DFT results

Cs₂RbBiF₆ (Fm3̄m) by r2SCAN -> average volume per atom 23.6 Å³/atom [experimental value: volume 22.96 Å³/atom (diffraction)]
C₂₆H₁₆O₂ (P2/c) by HSE06+D3(BJ) -> calculated bandgap energy 3.35 eV
BaSrCrSnO₆ (F4̄3m), -1.5% isotropic strain within the (001) plane by PBEsol -> magnetic moment per atom 0.20 μB/atom
Cd7S5SeTe (R3m) by PET-OMat-S (machine-learned potential) -> frequency of the lowest Γ-point optical mode (negative values denote imaginary frequencies) 18.89 cm-1